{"compound": "tetragonal O3PbTi", "system": "+1.6% uniaxial strain along [110]", "method": "DFT-PBEsol", "V/N [Å^3/atom]": 12.5, "lab value": "unstrained O3PbTi (P4mm): volume 12.67 Å³/atom (158 K, diffraction)"}